Calculated properties

Within DFT-PBEsol, AgGaSe2O8 [C2/m] (-3% biaxial strain in the (001) plane, other dimensions held) is found to have a frequency of the lowest Γ-point optical mode (negative values denote imaginary frequencies) of 32.55 1/cm.

Al<sub>6</sub>NP<sub>5</sub> [P3m1] was studied in DFT-r2SCAN, where its cell volume per atom equals 18.8 A^3/atom.

nickel germanide (Ni<sub>7</sub>Ge) [Fm-3m] was studied in r2SCAN+rVV10, where its ΔH<sub>f</sub> equals -0.11 eV per atom.

Sn<sub>2</sub>GeSiO<sub>8</sub> [Cmmm] was studied in DFT-r2SCAN, where its ΔH<sub>f</sub> equals -2.01 eV per atom.

scheelite-type YAsO<sub>4</sub> [I4<sub>1</sub>/a] was studied in DFT-HSE06, where its density equals 5.425 g cm⁻³, its ⟨d<sub>NN</sub>⟩ equals 1.799 Å, its a equals 4.990 Å, its lattice parameter c equals 11.21 Å and its mean distance between the yttrium site and the 8 closest atoms equals 2.368 Å. When it is measured, a = 4.982, c = 11.207 Å (single crystal, single-crystal X-ray diffraction). When YAsO4 (chernovite, I41/amd) is measured, the density is 4.866 g/cm³ (single crystal, calculated from X-ray cell).

Within DFT-HSE06, magnesium silver tin selenide (MgAg<sub>2</sub>SnSe<sub>4</sub>) [I-4] is found to have a calculated smallest direct gap of 1.317 eV.

Within DFT-PBEsol, Sc2AsTe [R3m] is found to have a room-temperature resistivity of 31.7 μΩ·cm.

barium strontium lead telluride (Ba<sub>2</sub>SrPbTe<sub>4</sub>) [P2/m] was studied in MS2, where its ΔH<sub>f</sub> equals -1.47 eV per atom.

V5Pd [Cmmm] was studied in DFT-r2SCAN, where its cell volume per atom equals 13.4 A^3/atom.

tantalum aluminum boride (Ta<sub>3</sub>AlB<sub>8</sub>) [P6/mmm] was studied in DFT-r2SCAN, where its DOS within ~0.4 eV of E<sub>F</sub> equals 0.224 states/eV per atom, its shear modulus (VRH average) equals 164.3 GPa, its modulus of elasticity (Hill average) equals 408.5 GPa, its c<sub>11</sub> equals 593.7 GPa, its c<sub>12</sub> equals 66.69 GPa and its c<sub>13</sub> equals 173.8 GPa.

Within DFT-r2SCAN, strontium silver selenide (SrAg<sub>2</sub>Se<sub>2</sub>) [R-3m] is found to have a hole effective mass (harmonic mean over directions) of 0.190 m_0 and an energy relative to the P-3m1 phase of 69.53 meV atom⁻¹.

Within r2SCAN+SOC, fluorite-type PtSn<sub>2</sub> (remark: doubtful) is found to have a DOS within ~0.4 eV of E<sub>F</sub> of 0.387 states/eV per atom.

Within DFT-HSE06, intermetallic Ti<sub>2</sub>PdAg [Fm-3m] is found to have a DOS within ~0.2 eV of E<sub>F</sub> of 0.407 states/eV per atom, a spin polarization around the Fermi energy of -24.60 % and a largest on-site spin moment of 1.157 μ_B.

Within DFT-HSE06, CdHg<sub>2</sub>STe<sub>2</sub> [P3m1] is found to have a calculated energy band gap of 0.16 eV.

Within DFT-r2SCAN, Cs<sub>2</sub>BaCaZnSe<sub>4</sub> [Cm] (+1% biaxial strain in the (010) plane) is found to have a frequency of the lowest Γ-point optical mode (negative values denote imaginary frequencies) of 26.89 1/cm, an average ε<sub>∞</sub> of 4.070 and a polarization-averaged long-wavelength refractive index of 2.018.

Within DFT-PBEsol, intermetallic Ag<sub>4</sub>Sn [C2/m] is found to have a room-temperature resistivity of 8.0 μΩ·cm. In experiments on Ag4Sn (Mg type (hP2), P63/mmc), the resistivity is 58.1 μΩ cm.

intermetallic Ta<sub>3</sub>Mo<sub>2</sub> [I4/mmm] was studied in DFT-PBEsol, where its frequency of the lowest Γ-point optical mode (negative values denote imaginary frequencies) equals 70.70 1/cm, its phonon-induced electrical resistivity parallel to the basal plane at 300 K equals 7.080 μΩ·cm, its c-axis electron-phonon resistivity at 300 K equals 10.17 μΩ·cm, its electron-phonon coupling constant λ equals 0.508 and its electronic mean free path at T = 300 K equals 9.881 nm.

Within HSE06+D3, CuAu-ordered CuAlSe<sub>2</sub> [P-4m2] (+0.8% uniaxial strain along [110]) is found to have an a of 3.892 Å, a lattice parameter c of 5.703 Å, a density of 4.776 g cm⁻³, a ⟨d<sub>NN</sub>⟩ of 2.458 Å, a shortest bond length from Cu to its first coordination sphere of 2.458 Å and a longest Cu bond length in the first coordination shell of 2.770 Å. Measurements on unstrained CuAlSe2 (chalcopyrite, I-42d) find a density of 4.7 g/cm³.

intermetallic TiPtCu [P-6m2] was studied in DFT-HSE06 (remark: without LO-TO splitting), where its highest-frequency Γ mode without LO–TO splitting equals 241 1/cm.

Within PBEsol+DMFT, Mn<sub>4</sub>Fe<sub>2</sub>GeSi [P-4m2] is found to have a long-time d-shell moment in the paramagnet (maximum over sites) of 2.738 μ_B and a largest unscreened (instantaneous) d-shell local moment of 3.078 μ_B.

Zr<sub>2</sub>PbGeS<sub>6</sub>Se<sub>2</sub> [Cm] was studied in r2SCAN+D3(BJ), where its Ge–neighbour distance averaged over the 3 closest atoms equals 2.411 Å and its Pb–neighbour distance averaged over the 3 closest atoms equals 2.640 Å.

Pt<sub>4</sub>S<sub>2</sub>Se<sub>5</sub>Te [P3m1] (+0.5% biaxial strain in the (0001) plane) was studied in r2SCAN+D3(BJ), where its (0001) out-of-plane strain equals -0.967 %.

Within DFT-HSE06, CVMo [P2/m] is found to have a DOS within ~0.4 eV of E<sub>F</sub> of 0.387 states/eV per atom, a highest Gamma-point phonon wavenumber of the calculated cell of 766.0 1/cm and a ΔH<sub>mix</sub> relative to CV<sub>2</sub> (P-3m1) and CMo<sub>2</sub> (P-3m1) of -17.78 meV atom⁻¹.

Within DFT-HSE06, Sc4CNO2 [I4/mmm] (remark: doubtful: it includes the strain energy of another functional's geometry) is found to have a ΔH<sub>f</sub> of -2.36 eV per atom.

Within HISS, Pb3Se4 [Pbam] (remark: doubtful: it relaxed to a cell whose proportions differ from the given one's by over 8%) is found to have a calculated energy band gap of 0.33 eV.

Within DFT-HSE06, hafnium zirconium nitride (Hf<sub>2</sub>ZrN) [Cmmm] is found to have a cell volume per atom of 17.7 A^3/atom.

Within SCAN0, Mg2HfO4 [Pbam] is found to have a calculated smallest direct gap of 7.050 eV.

Within DFT-HSE06, SnGe4 [C2/m] is found to have a cell volume per atom of 25.2 A^3/atom.

rubidium barium arsenide (RbBaAs) [F-43m] was studied in PET-OMAD-S (machine-learned potential) (remark: without LO-TO splitting), where its highest-frequency Γ mode without LO–TO splitting equals 116 1/cm.

Within DFT-PBEsol, intermetallic HfPt<sub>2</sub>Au [I4/mmm] (-1% biaxial strain in the (001) plane) is found to have a frequency of the lowest Γ-point optical mode (negative values denote imaginary frequencies) of 112.1 1/cm.

Within MS-B86bl, intermetallic Ti<sub>2</sub>WAl<sub>5</sub> [Pmm2] is found to have a ΔH<sub>f</sub> of -0.27 eV per atom.

intermetallic Ti<sub>3</sub>In [I4/mmm] was studied in PET-OMat-S (machine-learned potential), where its ΔH<sub>f</sub> equals -0.14 eV per atom.